DFT results

Experiment gives InCsCl3 (charge-ordered distorted double perovskite, I4/m) an optical gap of 3.0 eV (300 K, optical absorbance). According to GGA-PBEsol, InCsCl3 (R-3) has a calculated bandgap of 1.41 eV.
According to HSE, RhTa2Si2 (P4/mbm) has a calculated bandgap of 0.00 eV.
According to HSE, In2Na2OSe3 (C2) has a calculated bandgap of 2.21 eV.
According to r2SCAN+rVV10, V2PtSi2 (P4/mbm) has a calculated bandgap of 0.00 eV.
At the LDA level, ScInRb2S4 (P-3m1) shows a calculated bandgap of 1.78 eV.
At the MS-PBEl level, InWO4 (Cmmm) ((001) in-plane biaxial strain of +3%) shows a calculated bandgap of 0.00 eV.
According to HISS, Ga3Co4Mn (R-3m) (under biaxial strain of -3.6% in the (0001) plane, other dimensions fixed) has a calculated bandgap of 0.00 eV.
At the GGA-PBEsol level, Al2MgSeSTe2 (P1) shows a calculated bandgap of 1.87 eV.
At the LDA level, Au5Pt (Cmmm) (under biaxial strain of -3.6% in the (100) plane, other dimensions fixed) shows a calculated bandgap of 0.00 eV.
According to GGA-PBEsol, Al2BAs3 (P3m1) (at 4.5 GPa) has a calculated bandgap of 0.53 eV.
When unstrained BAs (F-43m) is measured, the band gap is 1.8 eV (approximate value). At the HSE level, cubic BAs (F-43m) (+3.6% shear deformation between [110] and [001]) shows a calculated bandgap of 1.67 eV.
Measurements on MoTe2 (P63/mmc) find a band gap of 0.88 eV (2H, 300 K, infrared measurement at ambient conditions). According to DD-r2SCANH, 2H-MoTe2 (P63/mmc) has a calculated bandgap of 1.14 eV.
At the HSE level, Rh2MgYGe2 (P-3m1) shows a calculated bandgap of 0.00 eV.
According to r²SCAN, Zn2Cd2Mg2TeSe5 (Pm) has a calculated bandgap of 1.36 eV.
According to SCAN+rVV10, ordered In0.5Al0.5Se (P-1) (constrained to the InAlS2 lattice) has a calculated bandgap of 0.00 eV.
At the DD-r2SCANH level, ordered BeS0.5Se0.5 (I-42d) (5 GPa) shows a calculated bandgap of 4.11 eV.
According to r2SCAN+D3(BJ), TiSi5C6 (P3m1) has a calculated bandgap of 1.26 eV.
As measured, unstrained ZrS2 (1T octahedral layered, P-3m1) has a band gap of 1.68 eV. At the HSE06+D3(BJ) level, ZrS2 (R-3m) ((0001) in-plane biaxial strain of +2%) shows a calculated bandgap of 1.69 eV.
According to HSE, Al2GaPAs2 (Imm2) has a calculated bandgap of 2.15 eV.
At the HSE level, Au3RbGe (R3m) shows a calculated bandgap of 0.33 eV.
According to HSE, AuSr2As (Fm-3m) has a calculated bandgap of 0.81 eV.
In experiments on Ga0.25Al0.75N (alloy, wurtzite, P63mc), the band gap is 5.25 eV (film, 300 K, deep-UV photoluminescence). According to DD-r2SCANH, ordered Ga0.25Al0.75N (P3m1) (+2.4% uniaxial deformation along [0001]) has a calculated bandgap of 5.18 eV.
In experiments on Sb2S2Se (alloy, Pnma), the band gap is 1.42 eV (film, optical transmission). According to PBE0-1/3, Sb2S2Se (R-3m) has a calculated bandgap of 1.92 eV.
According to r2SCAN0+SOC, PbSr2BaSb2O (I4mm) has a calculated bandgap of 1.53 eV.